{"compound": "hexagonal SiSn", "space_group": "P63/mmc", "method": "DFT-PBE", "V/N [Å^3/atom]": 22.8}
{"compound": "tetragonal LiCuCl2", "space_group": "P4/mmm", "method": "PBEsol+D3(BJ)", "V/N [Å^3/atom]": 15.3}
{"compound": "orthorhombic MgZn2O3", "space_group": "Immm", "method": "PET-OMat-S (machine-learned potential)", "V/N [Å^3/atom]": 10.0}
{"compound": "tetragonal Mg2CoZnO4", "space_group": "P4mm", "method": "DFT-PBEsol", "remark": "not the ground state", "V/N [Å^3/atom]": 9.4}
{"compound": "cubic Cs2SeBr6", "space_group": "Fm-3m", "method": "PET-OMat-S (machine-learned potential)", "V/N [Å^3/atom]": 38.6}
{"compound": "monoclinic HfTiGeSi3", "space_group": "C2", "method": "DFT-PBEsol", "V/N [Å^3/atom]": 15.2}
{"compound": "orthorhombic NaLaZr2O6", "space_group": "Pmma", "system": "Pmma-ordered, unlike-pair fraction 33%", "method": "MACE-MPA-0 (machine-learned potential)", "V/N [Å^3/atom]": 13.9}
{"compound": "orthorhombic Fe3CoPt3Ni5", "space_group": "Pmm2", "system": "biaxial ε∥ = -0.75%, (001) plane", "method": "DFT-PBE", "V/N [Å^3/atom]": 12.4}
{"compound": "SnGeSi", "space_group": "Cm", "system": "+0.8% biaxial strain in the (001) plane", "method": "MACE-MPA-0 (machine-learned potential)", "V/N [Å^3/atom]": 26.0}
{"compound": "rhombohedral Al4PAs3", "space_group": "R3m", "method": "GFN1-xTB (tight binding)", "V/N [Å^3/atom]": 21.6}
{"compound": "tetragonal La2CoO4", "space_group": "I4/mmm", "system": "spin-paired calculation", "method": "DFT-PBE", "V/N [Å^3/atom]": 13.2, "lab value": "La2CoO4 (Cmce): volume 13.50 Å³/atom (diffraction)"}
{"compound": "Se", "space_group": "P3221", "method": "rev-vdW-DF2", "V/N [Å^3/atom]": 27.5, "lab value": "Se (P21/c): volume 30.13 Å³/atom (diffraction)"}
{"compound": "tetragonal Cu2CdSnTe4", "space_group": "I-42m", "method": "PET-OMat-S+D3(BJ) (machine-learned potential)", "V/N [Å^3/atom]": 29.6}
{"compound": "AlIn5As6", "space_group": "Cm", "system": "-2% uniaxial strain along [010]", "method": "PET-OMAD-S (machine-learned potential)", "V/N [Å^3/atom]": 27.0}
{"compound": "rhombohedral B2NP", "space_group": "R3m", "system": "biaxial ε∥ = -2.4%, (0001) plane", "method": "PET-OMAD-S (machine-learned potential)", "V/N [Å^3/atom]": 8.3}
{"compound": "trigonal Sb3GaAs4", "space_group": "P3m1", "system": "at a pressure of 2 GPa", "method": "PET-MAD-S 1.6 (machine-learned potential)", "V/N [Å^3/atom]": 27.9}
{"compound": "delafossite PtCoO2", "method": "SevenNet-l3i5 (machine-learned potential)", "V/N [Å^3/atom]": 10.6}
{"compound": "monoclinic Ge6SSe3Te2", "space_group": "C2/m", "method": "r2SCAN+rVV10", "V/N [Å^3/atom]": 23.0}
{"compound": "rhombohedral PbSi5N8", "space_group": "R-3m", "system": "biaxial ε∥ = +1.5%, (0001) plane", "method": "PET-OMat-S (machine-learned potential)", "V/N [Å^3/atom]": 9.8}
{"compound": "Si8C7Ge", "space_group": "P3m1", "system": "at 1 GPa", "method": "GFN1-xTB (tight binding)", "V/N [Å^3/atom]": 12.7}
{"compound": "hexagonal YCo4B", "space_group": "P6/mmm", "method": "DFT-PBEsol", "V/N [Å^3/atom]": 11.9, "lab value": "volume 12.54 Å³/atom (diffraction)"}
{"compound": "tetragonal BaSrNb2O6", "space_group": "P4/mmm", "method": "DFT (LDA)", "V/N [Å^3/atom]": 13.0}
{"compound": "CaGe4S5", "space_group": "I4/mmm", "method": "vdW-DF-C09", "V/N [Å^3/atom]": 20.5}
{"compound": "orthorhombic InAl5As6", "space_group": "Pmm2", "method": "DFT (r2SCAN)", "V/N [Å^3/atom]": 23.7}